BaPd2As2 (P4/mmm): calculated and measured properties

Band gap: calculated: LAK 0.00 eV; GGA-PBE 0.00 eV; r²SCAN 0.00 eV; r2SCAN+rVV10 0.00 eV; GGA-PBEsol 0.00 eV; WC 0.00 eV; vdW-DF-cx 0.00 eV; rSCAN 0.00 eV; DFT-LDA 0.00 eV; MS2 0.00 eV; PBE+U 0.00 eV; revPBE 0.00 eV; HSE 0.00 eV; rVV10 0.00 eV | lab: 0 eV (a metal, no gap)
Lattice constant c: calculated: r²SCAN 5.817 Å; GGA-PBEsol 5.609 Å; GGA-PBE 5.778 Å | lab: 5.754 Å (CeMg2Si2-type, primitive tetragonal, powder XRD)
Debye temperature: calculated: r²SCAN 234 K | lab: 248 K (CeMg2Si2-type, primitive tetragonal, single crystal, calorimetric, low-temperature heat capacity); 259 K (calorimetric, low-temperature heat capacity)